First-principles data

According to HSE, Tl3Ag(SeO3)2 (P-3m1) has a theoretical bandgap of 3.9 eV.
At the HSE level, KCuSc2S4 (Cmcm) shows a theoretical bandgap of 1.6 eV.
At the r²SCAN+rVV10 level, Cs2FeCrS4 (C2/m) shows a theoretical bandgap of 1.0 eV.
At the r²SCAN level, Sr49Zn26 (P2/m) (treated as non-magnetic) shows a theoretical bandgap of 0.0 eV.
According to r²SCAN+U, FeCrO3 (Cmc21) has a theoretical bandgap of 2.1 eV. In experiments on FeCrO3 (alloy, R-3c), the band gap is 1.67 eV (diffuse reflectance at room temperature).
At the r²SCAN+U level, Cd2FeSbO6 (R3) shows a theoretical bandgap of 1.9 eV.
According to DD-r²SCANH with spin-orbit coupling, cubic RbMgF3 has a theoretical bandgap of 13.5 eV.
According to rev-vdW-DF2, LiIO4 (P2/c) has a theoretical bandgap of 1.2 eV.
At the r²SCAN+rVV10 level, LuAuSe2 (R-3m) shows a theoretical bandgap of 1.4 eV.
According to HSE, Li2Hg3S4 (P-1) has a theoretical bandgap of 2.7 eV.
At the HSE level, FeP4 (C2221) shows a theoretical bandgap of 1.9 eV. As measured, FeP4 (monoclinic, P21/c) has a band gap of 0.32 eV (300 K, thermal gap, twice the resistivity activation energy, resistivity vs temperature).
According to HSE, KLi2VS4 (I-42m) has a theoretical bandgap of 2.3 eV.